DFT results

| Compound | Symmetry | System | Theory | Cell volume per atom [Å3/atom] | experiment |
|---|---|---|---|---|---|
| VCu2 | Immm | - | PET-OMat-S (machine-learned potential) | 12.2 | - |
| A15 V3Pt | - | at p = 4.5 GPa | r2SCAN meta-GGA | 13.5 | V3Pt (Pm-3n) at ambient pressure: volume 13.95 Å³/atom (diffraction) |
| ZnInF6 | R-3 | +2.4% uniaxial strain along [0001] | DFT (PBEsol) | 13.4 | - |
| NaAuTe2 | C2/m | +1% biaxial strain in the (001) plane | r2SCAN meta-GGA | 32.0 | - |
| Mo3InO9 | P6mm | - | PET-OMat-S (machine-learned potential) | 14.8 | - |
| IrCo2NiGe4 | Pm | - | MACE-MPA-0 (machine-learned potential) | 14.1 | - |
| HfSe2 | Pa-3 | - | optPBE-vdW | 24.3 | - |
| Sn2HgZnS4 | R3m | - | HSE06 hybrid DFT | 28.3 | - |
| Pb2SnS3 | Amm2 | - | DFT (PBEsol) | 24.3 | - |
| SbAlBP3 | Imm2 | - | r2SCAN meta-GGA | 20.4 | - |
| aluminum niobate | Cmcm | - | r2SCAN meta-GGA | 11.7 | - |
| Mg2DyIn3 | Cmmm | - | DFT (PBEsol) | 23.2 | - |
| PbRh2S6 | P-31m | - | HSE06 hybrid DFT | 19.1 | - |
| Rb2TaBr6 | Fm-3m | - | DFT-LDA | 29.2 | - |
| C11b Cr2Al | I4/mmm | +1% uniaxial strain along [001] | DFT (PBEsol) | 12.3 | - |
| GePbC2 | P3m1 | - | rev-vdW-DF2 | 15.5 | - |